{"formula": "CuGaOS", "sg": "P21/c", "xc": "HLE16", "mean electron mass [m_e]": 0.31}
{"formula": "monoclinic MgSn2I6 (magnesium tin iodide)", "sg": "No. 12", "xc": "DFT-HSE06", "calculated band gap [eV]": 2.7}
{"formula": "δ-WC", "xc": "PET-OMat-S (machine-learned potential)", "volume [Å³/atom]": 11, "measured": "volume = 10.38 Å³/atom (300 K, diffraction)"}
{"formula": "tetragonal InPd6Te (indium palladium telluride)", "sg": "No. 123", "case": "ε_[110] = -1%, uniaxial", "xc": "SevenNet-l3i5 (machine-learned potential)", "energy relative to the unstrained cell [meV/atom]": 0.552, "uniaxial stress, positive in tension [GPa]": -1.077}
{"formula": "monoclinic ZnIn2SnN4 (zinc indium tin nitride)", "sg": "No. 6", "case": "at the lattice parameters of ZnGa2SnN4", "xc": "DFT-r2SCAN", "bulk modulus [GPa]": 274}
{"formula": "tetragonal intermetallic TaNbCo3Al3", "sg": "No. 99", "case": "ε_biax = -1% in the (001) plane", "xc": "MACE-MPA-0 (machine-learned potential)", "energy relative to the unstrained cell [meV/atom]": 1.454, "mean in-plane stress, positive in tension [GPa]": -1.738}
{"formula": "monoclinic ordered Ga0.5Al0.5N", "sg": "No. 12", "xc": "DFT (LDA)", "mean electron mass [m_e]": 0.32}
{"formula": "Cd2Zn2SeTe3", "sg": "Amm2", "xc": "PET-OMat-S+D3(BJ) (machine-learned potential)", "volume [Å³/atom]": 30}
{"formula": "tetragonal ordered Sn0.5Ge0.5P", "sg": "No. 122", "xc": "PET-MAD-S 1.6 (machine-learned potential)", "lowest optical phonon at the zone centre (negative if imaginary) [cm⁻¹]": 42.74}
{"formula": "Lu2Nb2SiO9", "sg": "C2/m", "xc": "r2SCAN-L", "remark": "doubtful: it includes the strain energy of another functional's geometry", "energy of formation [eV/atom]": -3.1}
{"formula": "rhombohedral TiSnTaS6 (titanium tin tantalum sulfide)", "sg": "No. 146", "case": "ε_biax = +1.6% in the (0001) plane", "xc": "TASK", "density of states within about 0.2 eV of the Fermi level [states/eV per atom]": 0.200}
{"formula": "monoclinic Ba2AgIn2O6 (barium silver indium oxide)", "sg": "No. 12", "xc": "DFT-r2SCAN", "volume [Å³/atom]": 20}